Task: estimate the N12 result for AgKPRb in P21/m.
Answer: electron band mass 0.40 m_e

Q: What does r2SCAN give for AuCuY2 in Amm2?
A: The theoretical density is 7.985 g cm⁻³, the average nearest-neighbor distance ⟨dNN⟩ is 2.905 Å, the a-axis lattice constant is 4.547 Å, the b-axis length is 3.751 Å, the cell length c is 10.69 Å and the average Y-site bond length (7 nearest neighbors) is 3.009 Å.

Q: What does PBEsol give for Rb4HgP2 in R-3m?
A: The minimum optical phonon frequency ω_min at the Γ point (imaginary modes negative) is 38.90 cm^-1.

Q: What does PBEsol give for Ta2W2Ru in C2/m?
A: The N(E) within ~0.2 eV of EF is 0.726 states/eV per atom, the G_VRH is 117.0 GPa, the Hill Young's modulus EH is 307.4 GPa, the polycrystalline Poisson's ratio ν (Hill average) is 0.313, the longitudinal acoustic velocity (polycrystalline average) is 4.985 km/s and the polycrystalline transverse sound velocity is 2.599 km/s.

Q: What does HSE06 give for zinc oxide in R3m?
A: The cell volume per atom is 11.9 Å³/atom.
When ZnO (P63mc) is measured, the volume is 11.80 Å³/atom (diffraction).

Q: What does PBEsol on HSE06 bands + spin-orbit coupling give for ordered Cd0.5Zn0.5Se in P-4m2 (biaxially strained by +2% in the (001) plane) (remark: doubtful)?
A: The orientation-averaged electron mobility at 300 K is 705.2 cm² V⁻¹ s⁻¹, the electron mobility (strain-plane average, 300 K) is 709.3 cm² V⁻¹ s⁻¹, the out-of-plane component of the electron mobility μn under in-plane strain (300 K) is 696.9 cm² V⁻¹ s⁻¹, the hole mobility at 300 K averaged over x, y and z is 42.62 cm² V⁻¹ s⁻¹, the μp (∥ strained plane, avg., 300 K) is 42.55 cm² V⁻¹ s⁻¹ and the hole mobility perpendicular to the strained plane at 300 K is 42.75 cm² V⁻¹ s⁻¹.

Task: estimate the r2SCAN result for Ge4C in R3m (+1% biaxial strain in the (0001) plane).
Answer: minimum optical phonon frequency ω_min at the Γ point (imaginary modes negative) 54.20 cm^-1

Task: estimate the HISS result for Ag6Ga in C2/m.
Answer: N(E) within ~0.2 eV of EF 0.220 states/eV per atom